When AgGaTi$_{2}$O$_{6}$ (space group P4/mmm, No. 123) is calculated with DFT (PBE), the average DOS within approximately ±0.2 eV of the Fermi level is 0.259 states/eV per atom.
Measurements on unstrained CaS (Fm-3m) find a highest zone-centre phonon of 232 cm⁻¹ (infrared spectroscopy). We ran DFT (PBE) on rock-salt CaS (space group Fm-3m) (+1.2% biaxial strain in the (111) plane) (remark: without LO-TO splitting) and found that its top zone-centre optical mode is 208 cm^-1.
We ran GFN1-xTB (tight binding) on hexagonal-diamond Ge (space group P63/mmc) (+1.2% biaxial strain in the (0001) plane) and found that its min. optical phonon freq. at Γ (imag. as negative) is 50.11 cm^-1.
We ran DFT (PBEsol) on TaW7 (space group P2/m) (-1.5% uniaxial strain along [001]) and found that its mean atomic volume is 15.8 Å³ per atom.
When Rb$_{3}$Ca$_{2}$Cl$_{7}$ (space group I4/mmm, No. 139) (-1% (110) biaxial strain) is calculated with PET-MAD-S 1.6 (machine-learned potential), the mean atomic volume is 32.0 Å³ per atom.
We ran DFT (PBE) on HfZrO$_{4}$ (space group I4$_{1}$/a, No. 88) (remark: doubtful: it includes the strain energy of another functional's geometry) and found that its structural energy difference relative to the I-4m2 form is 25.84 meV atom⁻¹.
We ran SevenNet-l3i5 (machine-learned potential) on Sr3ZnFe2O6 (space group P4/mmm) (remark: without LO-TO splitting) and found that its top zone-centre optical mode is 467 cm^-1.
When TaOTe (space group Pmn2$_{1}$, No. 31) (pressurized to 5 GPa) is calculated with DFT (PBEsol), the average DOS within approximately ±0.2 eV of the Fermi level is 0.579 states/eV per atom.
When Nb$_{3}$AsP$_{2}$ (space group C2, No. 5) is calculated with DFT (r2SCAN), the lattice parameter along the a axis is 4.778 Å, the lattice constant b is 11.54 Å, the lattice parameter c is 7.535 Å, the density is 6.987 g cm⁻³, the average nearest-neighbor distance ⟨d$_{NN}$⟩ is 2.543 Å and the interaxial angle β in the conventional cell is 108.0 °.
We ran PET-OMat-S (machine-learned potential) on ZrO$_{2}$ (space group P4$_{2}$/nmc, No. 137) (shear strain of +4.5% between the [001] and [100] directions) and found that its strain energy E$_{s}$ is 1.205 meV atom⁻¹ and its shear stress is 0.695 GPa.
When BiVC$_{2}$ (space group P6$_{3}$mc, No. 186) is calculated with r2SCAN+D3(BJ), the lattice parameter along the a axis is 3.341 Å, the lattice parameter c is 14.14 Å, the density is 6.897 g cm⁻³ and the average nearest-neighbor distance ⟨d$_{NN}$⟩ is 2.015 Å.
We ran DFT (PBEsol) on MgGaAlSe$_{4}$ (space group I-4, No. 82) and found that its formation energy is -0.85 eV atom⁻¹.